At the PBE level, rhombohedral ordered Sc$_{0.8}$In$_{0.2}$N [R$\bar{3}$m] (-0.75% equibiaxial strain in (10$\bar{1}$0)) shows a V/N of 11.7 Å³/atom. At the PBEsol level, GeSi7 [Amm2] (+0.5% uniaxial strain along [001]) (remark: without LO-TO splitting) shows a highest-frequency Γ mode without LO–TO splitting of 500 cm-1. At the PBE+D3(BJ) level, tetragonal Sr$_{6}$N$_{2}$PSb [P4/mmm] shows a hole effective mass m$_{h}$* harmonically averaged over directions of 0.246 m_0. According to WC, Zr3GeO8 [Pmmm] (+3% uniaxial strain along [010]) has a calculated lowest direct band-gap energy E$_{dir}$ of 1.223 eV. At the PBE level, orthorhombic CdHg$_{4}$SSe$_{4}$ [Imm2] shows a mass per unit volume of 7.032 g/cm3, a nearest-neighbor distance averaged over all atoms of 2.659 angstrom, a lattice constant a of 4.385 angstrom, a unit-cell parameter b of 21.93 angstrom, a c of 6.200 angstrom and an average Hg-site bond length (4 nearest neighbors) of 2.696 angstrom. According to LDA, orthorhombic WIrO$_{4}$ (tungsten iridium oxide) [Cmmm] (under uniaxial strain of -0.8% in the [010] direction) has a lattice constant a of 6.471 angstrom, a unit-cell parameter b of 6.575 angstrom, a c of 3.011 angstrom, a mass per unit volume of 11.41 g/cm3, a nearest-neighbor distance averaged over all atoms of 1.949 angstrom and a min. Ir–1NN distance of 1.976 angstrom. At the PBE level, LiNiO6Cl [P312] (remark: without LO-TO splitting) shows a highest-frequency Γ mode without LO–TO splitting of 701 cm-1. According to PET-OMat-S (machine-learned potential), monoclinic NaLi$_{2}$Sc$_{3}$N$_{3}$Cl$_{3}$ [Cm] (+2.4% equibiaxial strain in (010)) has a strain-induced change in total energy of 6.220 meV per atom and a direction-averaged in-plane stress σ$_{ip}$ (positive for tension) of 2.614 GPa. According to GFN1-xTB (tight binding), cubic Nb [Im$\bar{3}$m] has a polycrystalline P-wave velocity of 4.262 km/s, a polycrystalline shear wave velocity of 2.107 km/s and a Debye temperature (elastic) of 263.4 K. In experiments on it, the longitudinal speed of sound is 5068 m/s (293 K), the transverse speed of sound is 2.1 km/s (polycrystal, 293 K) and the Debye temperature is 275 K (bcc, 298 K). At the r²SCAN+rVV10 level, H2NiO2 [P-3m1] (+1.5% biaxial strain in the (0001) plane, other dimensions held) shows a largest local spin magnetic moment μ$_{spin}$ of 1.691 Bohr magnetons, a strain-induced change in total energy of 2.393 meV per atom and a direction-averaged in-plane stress σ$_{ip}$ (positive for tension) of 3.948 GPa. In experiments on unstrained H2NiO2 (beta, brucite type, P-3m1), the ordered moment is 2 μB (powder, for Ni, neutron diffraction). At the PBE level, cubic TlI (thallium iodide) [Fm$\bar{3}$m] (+1% equibiaxial strain in (001)) shows a V/N of 46.0 Å³/atom. Measurements on unstrained TlI (Pm-3m) find a volume of 36.99 Å³/atom (diffraction). According to LDA, trigonal ordered SnSe$_{0.25}$Te$_{1.75}$ [P3m1] has a V/N of 29.7 Å³/atom. According to rev-vdW-DF2, hexagonal ordered GaTe$_{0.5}$Se$_{0.5}$ [P$\bar{6}$m2] has a V/N of 27.9 Å³/atom. According to PBEsol+D3(BJ), monoclinic AuAg$_{7}$InSn intermetallic [Pm] has an average DOS within approximately ±0.2 eV of the Fermi level of 0.308 states/eV per atom. According to LDA, tetragonal SrPbZr$_{2}$O$_{6}$ (strontium lead zirconium oxide) [I$\bar{4}$2m] has a calculated energy gap of 3.26 eV. According to SevenNet-l3i5 (machine-learned potential), rhombohedral H$_{2}$SnMoO$_{6}$ [R$\bar{3}$] (remark: without LO-TO splitting) has a highest-frequency Γ mode without LO–TO splitting of 1268 cm-1.